Computed values

Q: What does WC give for Si3Sn in Fm-3m?
A: The mean atomic volume is 18 Å^3/atom.

Task: estimate the PBEsol result for Pd3Bi2Se2 in C2/m (+1.5% uniaxial strain along [001]).
Answer: mean atomic volume 21 Å^3/atom

Q: What does HSE06+D3(BJ) give for C2Cl16Si6 in P-1 (at 1.5 GPa)?
A: The mean atomic volume is 22 Å^3/atom.

Q: What does PET-OMAD-S (machine-learned potential) give for Cu2ZnCdGa2S6 in P1 (-2.4% biaxial strain in the (001) plane)?
A: The mean atomic volume is 19 Å^3/atom.

Q: What does vdW-DF2 give for Al2SSeTe in Cm?
A: The mean atomic volume is 29 Å^3/atom.

Task: estimate the PBEsol result for CsAgBr2I in I4/mmm.
Answer: mean atomic volume 33 Å^3/atom

Task: estimate the PET-OMat-S (machine-learned potential) result for Pb2Zn6Se4Te3S in Fmm2.
Answer: mean atomic volume 29 Å^3/atom

Q: What does HSE06 give for intermetallic Ru2CoAgAl6 in Amm2?
A: The mean atomic volume is 14 Å^3/atom.

Task: estimate the PET-MAD-S 1.6 (machine-learned potential) result for intermetallic WMo2Ni2 in I4mm (-1.6% uniaxial strain along [001]).
Answer: mean atomic volume 14 Å^3/atom

Task: estimate the PBEsol result for BaTiO3 in I4/m.
Answer: mean atomic volume 15 Å^3/atom
In experiments on BaTiO3 (R3m), the volume is 12.84 Å³/atom (diffraction).

Task: estimate the BEEF-vdW result for Cd2NiC10N4O8H14Cl4 in P-1.
Answer: mean atomic volume 13 Å^3/atom

Task: estimate the r²SCAN+D3(BJ) result for C5H8Se3 in C2/c.
Answer: mean atomic volume 13 Å^3/atom